Simulation summary

C₂HfNb (space group P4/mmm) by PBEsol → bulk elastic modulus 288 GPa
MgO₆Sn₅ (space group P4mm) by LDA → mean atomic volume 16.8 Å^3/atom
BiCuNiSn (space group P3m1) by PET-OMat-S (machine-learned potential) → bulk elastic modulus 83 GPa
Fe₃NRh (space group Pm-3m), ε_biax = +1.6% in the (111) plane, all other strains zero by PBE → calculated band gap 0.00 eV
GaO₄P (space group I-4), +1.2% [110] uniaxial strain by LDA → mean atomic volume 13.4 Å^3/atom [observed: unstrained GaO4P (P3121): volume = 12.74 Å³/atom (293 K, diffraction)]
F₆LiMg₂Na (space group Amm2) by r2SCAN → mean atomic volume 10.2 Å^3/atom
Ge₂SiSn₃ (space group Cm), -3.6% [100] uniaxial strain by MS2 → density of states within about 0.2 eV of the Fermi energy 0.050 states/eV per atom
AgCoMo₆ (space group Pm-3), ε_biax = +1.6% in the (001) plane, all other strains zero by PBEsol → magnetization M 0.18 μ_B/atom